Computed values

Within SCAN, SiPt (I-4m2) is found to have a volume of 15 Å3/atom. When SiPt (Pnma) is measured, the volume is 14.95 Å³/atom (diffraction).
ordered Ta0.75Nb0.25C (P2/c) was studied in PBEsol, where its density of electronic states g(E) within roughly 0.4 eV on either side of the Fermi level equals 0.318 states/eV per atom and its relative energy vs. I4/mmm ordering equals -0.875 meV/atom.
Ni3Cu3Sn2 (Amm2) ((001) biaxial strain, ε = -1.5%) was studied in PET-OMat-S (machine-learned potential), where its strain energy E_s equals 3.446 meV/atom and its ⟨σ_∥⟩ (tension positive) equals -2.721 GPa.
Within r²SCAN+D3(BJ), ordered PtSe1.5Te0.5 (P-3m1) (+2% biaxial (0001) strain at constant perpendicular cell length) is found to have a mean distance to the closest neighbouring atom of 2.586 Å, a shortest Pt–neighbor distance in the first coordination shell of 2.558 Å and a distance from platinum to the furthest atom in its first coordination sphere of 2.667 Å.
Sc2In3B3N8 (Pm) was studied in PBEsol, where its average distance from the In site to its 4 nearest neighbors equals 2.120 Å.
Within PET-MAD-S 1.6 (machine-learned potential), ordered RbNaSe1.5S1.5 (Cm) is found to have a formation energy from the elements of -0.8 eV atom⁻¹.
AgH2N (I-4) (pressure: 2 GPa) was studied in PBEsol, where its theoretical electronic band gap equals 0.0 eV.
Within PBEsol, Sn2SSe (P4/mmm) is found to have an elastic stiffness c44 of 18.18 GPa.
Within HSE06@PBE, Ga2AlSb3 (Imm2) is found to have a theoretical smallest direct gap of 1.127 eV.
Ca2SnZrO6 (Fm-3m) was studied in PBEsol, where its formation energy from the elements equals -2.7 eV atom⁻¹.
Within revPBE, MnSe (I-4m2) ((110) biaxial strain, ε = -3.6%) is found to have a total magnetic moment per atom of 0.0 μ_B/atom.
Li2MnMo3O8 (P63mc) was studied in PBE, where its formation energy from the elements equals -2.0 eV atom⁻¹.
Within MACE-MPA-0 (machine-learned potential), ordered Sn0.25Si0.75 (P3m1) (same cell size and shape as GeSi3) is found to have a polycrystalline shear modulus in the Voigt-Reuss-Hill approximation of 29.57 GPa, a Young's modulus (Voigt–Reuss–Hill average) of 82.11 GPa, an elastic stiffness c11 of 156.0 GPa, an elastic stiffness c12 of 101.6 GPa, an elastic stiffness c13 of 94.72 GPa and an elastic stiffness c33 of 216.1 GPa.
Within PBE, FeCl2 (P42/mnm) (-2.4% biaxial (001) strain at constant perpendicular cell length) (remark: not the ground state) is found to have a theoretical electronic band gap of 0.0 eV.
Within PBEsol, hexagonal FeTe (P63/mmc) (+0.5% uniaxial strain parallel to [0001]) is found to have a mean transverse normal strain of -0.169 %.
half-Heusler TiPtGe (F-43m) was studied in PET-MAD-S 1.6 (machine-learned potential), where its volume equals 18 Å3/atom.
CdScGaC2 (P-4m2) was studied in PBE, where its lowest optical phonon frequency at Γ (imaginary shown as negative) equals -114.1 cm-1.
Co3Ag2Cu (P3m1) was studied in PBE, where its a equals 2.672 Å, its c equals 26.21 Å, its density equals 9.342 g/cm^3 and its mean distance to the closest neighbouring atom equals 2.557 Å.
CoCu (Pm-3m) was studied in PBEsol, where its density equals 9.290 g/cm^3, its mean distance to the closest neighbouring atom equals 2.423 Å, its a equals 2.797 Å and its minimum distance from Cu to any other atom equals 2.423 Å.
GaAlC (F-43m) was studied in PBEsol, where its density equals 4.447 g/cm^3, its mean distance to the closest neighbouring atom equals 2.362 Å, its a equals 5.456 Å and its average distance from the Ga site to its 4 nearest neighbors equals 2.362 Å.
Within mBJ, ordered ZnS0.5Se0.5 (Cm) is found to have a theoretical smallest direct gap of 3.169 eV.
ordered W0.5Mo0.5N (P63/mmc) ((0001) biaxial strain, ε = +3%) was studied in PBEsol, where its theoretical electronic band gap equals 0.0 eV.
Within r²SCAN, CrO (P42/mmc) is found to have an a of 2.937 Å, a c of 5.375 Å, a density of 4.869 g/cm^3, a mean distance to the closest neighbouring atom of 1.991 Å, a shortest Cr–neighbor distance in the first coordination shell of 1.991 Å and a distance from chromium to the furthest atom in its first coordination sphere of 1.991 Å.
Within LDA, IrPtSi2 (Pmn21) (-2.25% uniaxial strain parallel to [010]) is found to have a density of electronic states g(E) within roughly 0.2 eV on either side of the Fermi level of 0.131 states/eV per atom.